r2SCAN meta-GGA run on Ni3Au4 (I4/mmm), -2.4% uniaxial strain along [100] finished: net spin moment = 0.2 μB per atom
r2SCAN meta-GGA run on In2 Li2 S6 Si1 (No. 9) finished: bulk modulus K = 30 GPa
PET-OMAD-S (machine-learned potential) run on Ag1 Cd1 S2 Tl1 (No. 13) finished: cell volume per atom = 25 A^3/atom
PBEsol+DMFT run on Co4 Ga2 Mg1 Ta1 (No. 123) finished: largest persistent d-electron local moment in the paramagnet = 0.287 Bohr magnetons, largest unscreened (instantaneous) d-shell local moment = 1.398 Bohr magnetons, quasiparticle mass renormalization = 1.580
PET-MAD-S 1.6 (machine-learned potential) run on Na1 Nb1 O6 W1 (No. 113), +1% (001) biaxial strain, out-of-plane dimension fixed finished: energy relative to the unstrained structure = 2.370 meV atom⁻¹, mean in-plane stress σ∥ (positive = tensile) = 2.988 GPa
r2SCAN meta-GGA run on Al2 Fe9 In1 (No. 164) finished: electronic density of states near the Fermi level (within about 0.4 eV) = 0.515 states/eV per atom, degree of spin polarisation around EF = -42.74 %, largest single-site spin moment (m_max) = 2.647 Bohr magnetons
PET-OMat-S+D3(BJ) (machine-learned potential) run on C20H14S2 (P21/c), at 2 GPa (remark: doubtful: it relaxed to a cell whose proportions differ from the given one's by over 8%) finished: cell volume per atom = 9 A^3/atom [experiment: C20H14S2 (P21/c) at ambient pressure: volume = 10.11 Å³/atom (93 K, diffraction)]
rev-vdW-DF2 run on Hf2 S4 Se2 V1 (No. 8) finished: a-axis length = 18.35 Å, cell parameter along the b axis = 3.531 Å, c-axis length = 5.903 Å, theoretical density = 6.026 g/cc, average nearest-neighbor distance = 2.485 Å, lattice parameter β (conventional cell) = 90.19 degrees
HSE03 run on Co5 Cu1 (No. 65), +0.75% biaxial strain parallel to (100) (remark: doubtful: the cells may be in different spin or electronic states, so their differences needn't come from the stated change) finished: electronic density of states near the Fermi level (within about 0.2 eV) = 0.478 states/eV per atom, degree of spin polarisation around EF = -57.91 %, largest single-site spin moment (m_max) = 2.061 Bohr magnetons
DFT (PBEsol) run on Au8 Fe3 (No. 12) (remark: without LO-TO splitting) finished: highest optical phonon frequency at Γ = 178 cm-1
HSE06 hybrid DFT run on Er1 O8 Tl3 V2 (No. 164) finished: calculated bandgap energy = 4.0 eV
B3PW91 run on C₂H₈ClNOPb (No. 2) finished: calculated bandgap energy = 3.9 eV
r2SCAN meta-GGA run on Al1 Bi2 O6 Ru1 (No. 148) finished: electronic density of states near the Fermi level (within about 0.2 eV) = 0.415 states/eV per atom, degree of spin polarisation around EF = -99.93 %, largest single-site spin moment (m_max) = 0.657 Bohr magnetons
PET-MAD-S 1.6 (machine-learned potential) run on Ba1 Cl1 P1 Sr1 (No. 160) finished: lowest optical-branch frequency at the BZ center (negative for an imaginary mode) = 84.82 cm-1
SevenNet-l3i5 (machine-learned potential) run on O5 Te1 Tl4 (No. 87) finished: lowest optical-branch frequency at the BZ center (negative for an imaginary mode) = 31.09 cm-1
mTASK run on C6H12AgN2O8 (P-1), at 4 GPa (remark: doubtful: the average over energy may be far from the value at the Fermi level itself, and can even change the other way) finished: electronic density of states near the Fermi level (within about 0.4 eV) = 0.097 states/eV per atom